Computed values

- monoclinic B$_{2}$CN$_{2}$ (Cm, No. 8): r2SCAN+rVV10 volume 8.9 Å³/atom
- FeAsS (P21/c), temperature: 300: Boltzmann equation in PET-MAD, on a structure that the potential relaxed and DFT didn't share of the lattice thermal conductivity that is tunnelling between modes at 300 K by the Boltzmann equation in a learned potential 0.0 %, share of the heat-carrying phonons' scattering that is by four-phonon collisions at 300 K by the Boltzmann equation in a learned potential 3 %, free path beyond which half of the heat is carried at 300 K by the Boltzmann equation in a learned potential 74.7 nm
- orthorhombic Al$_{2}$O$_{4}$Pb (Ama2, No. 40): at 0 K, r2SCAN largest clamped Pockels coefficient r 6.52 pm/V, clamped n³r in the best direction 43.4 pm/V, largest clamped n³r over the permittivity along the field 3.38 pm/V
- α-CdIn$_{2}$Se$_{4}$: GW (G0W0 from r2SCAN) calculated band gap 2.10 eV; vs measured: band gap = 1.55 eV (α, indirect, photoconductivity)
- trigonal I$_{4}$Po$_{2}$Sb$_{2}$Zn (P3m1, No. 156): HSE06+D3 net magnetic moment 0.00 μB/atom
- ScRhPd4H4 (Cmmm): PBEsol phonon-limited resistivity at 300 K along the best direction 22.18 μΩ cm, ratio of the highest to the lowest resistivity by direction 1.60, phonon-limited resistivity at 77 K by Ziman's formula 2.83 μΩ cm, rise of the phonon-limited resistivity with temperature at 300 K 0.498 % per K, Drude lifetime of the electrons at 300 K 13.0 fs, plasma energy in PBEsol 3.58 eV
- monoclinic H$_{2}$KN (P2$_{1}$/m, No. 11): HSE06+D3 formation energy -0.45 eV/atom; vs measured: formation enthalpy = -129 kJ/mol (298 K)
- LiHSe (R3m): PBE net magnetic moment 0.00 μB/atom